crystal & symmetry & case & observed & functional & remark & result \\
\hline
In$_{5}$Bi$_{3}$ & I4/mcm & -1% uniaxial strain along [110] & - & DFT (LDA) & - & electronic DOS in a window of about ±0.4 eV centered on the Fermi energy 0.483 states/eV per atom; strain energy per atom 0.477 meV atom⁻¹; stress along the uniaxial loading direction (positive for tension) -0.502 GPa \\
Mo2SbTe3 & P3m1 & - & - & PET-OMat-S (machine-learned potential) & doubtful: it includes the strain energy of another functional's geometry & ΔE$_{f}$ 0.23 eV/atom \\
romarchite (tin monoxide) & - & +1.5% biaxial strain in the (001) plane & - & PBE+D3(BJ) & - & strain energy per atom 3.882 meV atom⁻¹; average in-plane stress (tensile positive) 2.345 GPa \\
PdSeS & P2$_{1}$/c & -2.4% biaxial strain in the (010) plane, other dimensions held & unstrained PdSeS (alloy, Pbca): band gap = 0.65 eV & revPBE & - & theoretical minimum direct band gap 0.504 eV \\
rammelsbergite (NiAs2) & Pnnm & +1.2% uniaxial strain along [010] & - & PET-OMat-S (machine-learned potential) & - & strain energy per atom 1.439 meV atom⁻¹; stress along the uniaxial loading direction (positive for tension) 2.423 GPa \\
ordered Ru$_{2}$Sb$_{0.5}$P$_{0.5}$ & P4mm & - & - & PET-OMat-S (machine-learned potential) & - & Voigt–Reuss–Hill shear modulus 58.70 GPa; VRH Young's modulus 159.7 GPa; elastic tensor component C$_{11}$ 281.3 GPa; elastic tensor component C$_{12}$ 121.5 GPa; elastic tensor component C$_{13}$ 143.5 GPa; elastic tensor component C$_{33}$ 358.7 GPa \\
silver(II) fluoride (AgF$_{2}$) & - & nanosheet & - & DFT-PBE & - & b-axis length 5.989 angstrom; mean distance to the closest neighbouring atom 2.100 angstrom \\
NaMo$_{6}$Se$_{8}$ & R$\bar{3}$ & at 4 GPa & - & BLYP & - & electronic DOS in a window of about ±0.4 eV centered on the Fermi energy 0.541 states/eV per atom \\
Ag$_{2}$BC$_{2}$ & I4/mmm & - & - & DFT-PBEsol & - & average volume per atom 12.2 Å³ per atom \\
Pd5In & Pmm2 & - & - & DFT-PBEsol & - & theoretical VBM–CBM gap 0.00 eV \\
TiNb3Li4 & Im-3m & -2% biaxial strain in the (111) plane & - & DFT-PBEsol & - & minimum optical phonon frequency ω$_{min}$ at the Γ point (imaginary modes negative) 52.70 cm^-1 \\
ScGe & Cmcm & +1% biaxial strain in the (100) plane & - & DFT-r2SCAN & - & electronic DOS in a window of about ±0.2 eV centered on the Fermi energy 0.469 states/eV per atom; average Fermi velocity 4.700 10⁵ m/s \\